[DFT (LDA)] NiV2O6 (space group C2/m), sheet, 1 layer: E_vac − E_VBM = 6.57 eV
[DFT-r2SCAN] CaCH2O3Cl (space group C2/m), neutral C interstitial, 32-atom cell: maximum atomic displacement in the host lattice = 0.795 Å
[DFT (LDA)] CSi₅ (space group P3m1, #156), cobalt incorporated on the silicon sublattice (site 2 of 5), 1 of 20 replaced (remark: doubtful: it includes the strain energy of another functional's geometry): substitution energy E_sub = 0.35 eV
[DFT-PBEsol] hafnium platinum silicide (HfPtSi) (space group Pnma, #62): length of lattice vector a = 6.525 Å, b-axis lattice constant = 3.865 Å, unit-cell edge length c = 7.494 Å, mass density = 14.12 g/cm3, average nearest-neighbor distance ⟨dNN⟩ = 2.547 Å, shortest interatomic distance = 2.461 Å [experimental value: a = 6.544, b = 3.88, c = 7.5 Å (X-ray diffraction, on the paper's own axes)]
[MACE-MPA-0 (machine-learned potential)] ferroelectric SnPS₃, neutral sulfur on the phosphorus site (site 2 of 2), 40-atom supercell, referenced to the pure elements: formation energy = 2.13 eV
[DFT-PBE] ordered Sc₀.₅In₀.₅N (space group R-3m, #166) (remark: without LO-TO splitting): highest Γ-point phonon frequency = 593 cm^-1
[DFT-PBE] indium phosphide (InP), (110) surface plane, 8.4 Å slab: γ_surf = 0.57 J m⁻² [experimental value: surface energy 0.86 J/m² ((110) face, fracture surface energy)]
[DFT-PBE] vacancy-ordered double perovskite Rb2TeCl6 (space group Fm-3m), (111) surface, 12.2 Å film: average nearest-neighbor distance ⟨dNN⟩ = 2.787 Å, film thickness t from the outermost nuclear positions = 9.065 Å, shortest interatomic distance = 2.546 Å
[DFT-PBE] HfCd intermetallic (space group P4/nmm, #129), (110) surface plane, 8.6 Å slab: electronic density of states near the Fermi level (within about 0.2 eV) = 0.771 states/eV per atom
[DFT-r2SCAN] B2 KCl (space group Pm-3m) (remark: doubtful: it includes the strain energy of another functional's geometry): formation energy per atom = -2.17 eV/atom [experimental value: KCl (NaCl type, Fm-3m): formation enthalpy -436 kJ/mol, or -2.26 eV/atom]
[DFT-PBE] lithium tantalum niobium oxide (Li₂TaNbO₆) (space group R-3, #148): hole conductivity effective mass (directional harmonic mean) = 1.881 m₀, GH = 98.74 GPa, isotropic Young's modulus in the Voigt–Reuss–Hill (VRH) scheme = 240.7 GPa, elastic constant C11 = 263.9 GPa, elastic constant C12 = 49.29 GPa
[r2SCAN+rVV10] cobalt nickel silicide (Co₃Ni₂Si₁₀) (space group C2/m, #12): electronic density of states near the Fermi level (within about 0.4 eV) = 0.205 states/eV per atom
[DFT-PBE] CsCl-type CoFe, (110) surface plane, 9.9 Å slab (remark: doubtful: it includes the strain energy of another functional's geometry): γ_surf = 2.58 J m⁻²
[DFT-PBEsol] InGaSbAs (space group P3m1), (11-20) surface, 6.4 Å film: conduction band minimum below the vacuum level = 4.57 eV
[PBEsol+D3(BJ)] Bi₃SbS₂Te₄ (space group Cm, #8): hole conductivity effective mass (directional harmonic mean) = 0.178 m₀
[PBE+D3(BJ)] W2Mo2STe7 (space group Pm), sheet, 2 layers (remark: doubtful): WF = 4.41 eV